{"compound": "As2S3IBr2", "space_group": "P1", "method": "r2SCAN+D4", "ρ [g/cc]": 3.70}
{"compound": "PtMnF6", "space_group": "R-3", "method": "r2SCAN+U+rVV10", "largest local moment [μ_B]": 4.19, "saturation magnetization [T]": 0.00, "magnetic energy difference ΔE = E_other − EFM (lowest-energy other order) [meV per magnetic atom]": -5}
{"compound": "ZrBr", "space_group": "C2/m", "method": "PBE", "V/N [Å³/atom]": 25.5, "measured": "ZrBr (R-3m): volume = 24.86 Å³/atom (diffraction)"}
{"compound": "ZnFeMn2", "space_group": "P4/nmm", "system": "double counting: fixed, kelvin: 600", "method": "PBEsol+DMFT at 600 K with a fixed double counting, paramagnetic", "charge gap of the paramagnetic DMFT solution [eV]": 0.0, "maximum single-axis long-lived local moment of the paramagnetic phase from DMFT [μ_B]": 3.3, "largest equal-time local moment along one axis in DMFT [μ_B]": 3.55}
{"compound": "BeCuP", "space_group": "F-43m", "method": "r2SCAN", "theoretical direct band gap [eV]": 1.85}
{"compound": "Sc2HgLi2Te5", "space_group": "R3m", "system": "start: r²SCAN", "method": "G0W0 from r2SCAN", "lowest direct r2SCAN+G0W0 bandgap [eV]": 1.87, "minimum direct gap minus fundamental gap from G0W0 on top of r2SCAN [eV]": 0.68}
{"compound": "SnRh2Dy2", "space_group": "P4/mbm", "method": "PBE", "ΔHf [eV per atom]": -0.80}
{"compound": "Ag2MgCe", "space_group": "Fm-3m", "method": "PBE", "largest local moment [μ_B]": 0.80, "saturation magnetization [T]": 0.00, "magnitude of the spin polarization at the Fermi level [%]": 0.0, "magnetic energy difference ΔE = E_other − EFM (lowest-energy other order) [meV per magnetic atom]": -8}
{"compound": "BeHf5Ge3", "space_group": "P6_3/mcm", "method": "r2SCAN", "ΔHf [eV per atom]": -0.63}
{"compound": "Sc2Mn3Os", "space_group": "P63/mmc", "method": "r2SCAN", "net magnetic moment μ [μ_B/atom]": 0.00}
{"compound": "PaNSe", "space_group": "P4/nmm", "method": "HSE06", "theoretical direct band gap [eV]": 0.39}
{"compound": "AlOF", "space_group": "Pnma", "method": "HSE06", "theoretical direct band gap [eV]": 7.30, "ρ [g/cc]": 3.40}
{"compound": "spinel Rh2LiO4", "method": "a test of r2SCAN's magnetic order (no splitting calculated)", "average altermagnetic splitting ⟨ΔE⟩ from HSE06 [eV]": 0.000}
{"compound": "Cs2AgCrCl6", "space_group": "P-3m1", "method": "r2SCAN+rVV10", "ΔHf [eV per atom]": -1.77}
{"compound": "TiSCl", "space_group": "Pmmn", "method": "HSE06+D3", "theoretical direct band gap [eV]": 1.36, "ρ [g/cc]": 3.19}
{"compound": "SbICl2", "space_group": "Pnma", "method": "r2SCAN+rVV10", "net magnetic moment μ [μ_B/atom]": 0.00}
{"compound": "ThMgI5Br", "space_group": "P1", "method": "r2SCAN+U+rVV10", "V/N [Å³/atom]": 43.5}
{"compound": "NiW4Si3", "space_group": "I4/mcm", "method": "r2SCAN", "ρ [g/cc]": 13.39, "formation energy with respect to competing phases [meV atom⁻¹]": 67, "E_coh [eV per atom]": 6.52, "Fermi-level density of states [per eV per atom]": 0.47}
{"compound": "IrMnCaO6", "space_group": "P312", "method": "r2SCAN+U", "largest local moment [μ_B]": 2.58, "saturation magnetization [T]": 0.00, "magnetic energy difference ΔE = E_other − EFM (lowest-energy other order) [meV per magnetic atom]": -94}
{"compound": "InMgLa6C2", "space_group": "P4/mmm", "method": "r2SCAN+rVV10", "net magnetic moment μ [μ_B/atom]": 0.08}
{"compound": "TaAg2CsS4", "space_group": "I-42m", "method": "HSE06", "theoretical VBM–CBM gap [eV]": 1.75}
{"compound": "GaNi2Mn2", "space_group": "I4/mmm", "method": "r2SCAN+rVV10", "ρ [g/cc]": 8.03, "formation energy with respect to competing phases [meV atom⁻¹]": 50, "E_coh [eV per atom]": 4.25, "Fermi-level density of states [per eV per atom]": 0.45}
{"compound": "TiMnI4", "space_group": "P-3m1", "method": "r2SCAN+U+rVV10", "largest local moment [μ_B]": 4.63, "saturation magnetization [T]": 0.00, "magnetic energy difference ΔE = E_other − EFM (lowest-energy other order) [meV per magnetic atom]": -4}
{"compound": "POCl5", "space_group": "Cm", "method": "PBE+D3", "ΔHf [eV per atom]": -0.86}
{"compound": "NaBiWSO8", "space_group": "I-4", "method": "a learned potential, on a structure that the potential relaxed and DFT didn't", "mean atomic volume of the structure optimised with a machine-learned potential and not with DFT [Å³/atom]": 12.14, "formation energy from a machine-learning potential on its own relaxed structure without DFT relaxation [eV per atom]": -1.842, "ΔE_MLIP vs. competing phases (MLIP-relaxed, not DFT-relaxed) [meV atom⁻¹]": 56}
{"compound": "KEuMn2O6", "space_group": "P4/mmm", "method": "r2SCAN", "largest local moment [μ_B]": 6.11, "saturation magnetization [T]": 0.00, "magnetic energy difference ΔE = E_other − EFM (lowest-energy other order) [meV per magnetic atom]": -70}
{"compound": "Y2Fe2B2C", "space_group": "C2/m", "method": "r2SCAN", "ΔHf [eV per atom]": -0.39}
{"compound": "Hf3SbN", "space_group": "Cmcm", "method": "r2SCAN+rVV10", "ΔHf [eV per atom]": -1.11}
{"compound": "FeAsO4", "space_group": "I-4", "method": "PBE", "V/N [Å³/atom]": 18.9, "measured": "FeAsO4 (P21/c): volume = 12.36 Å³/atom (diffraction)"}
{"compound": "Zn4Ni2Ba13", "space_group": "Immm", "method": "r2SCAN", "net magnetic moment μ [μ_B/atom]": 0.14}
{"compound": "OsNiBaO6", "space_group": "P312", "method": "r2SCAN+U", "net magnetic moment μ [μ_B/atom]": 0.00}
{"compound": "marcasite-type CoSe2", "method": "r2SCAN", "theoretical VBM–CBM gap [eV]": 0.00, "measured": "CoSe2 (phase not stated): band gap = 0 eV (a metal, no gap)"}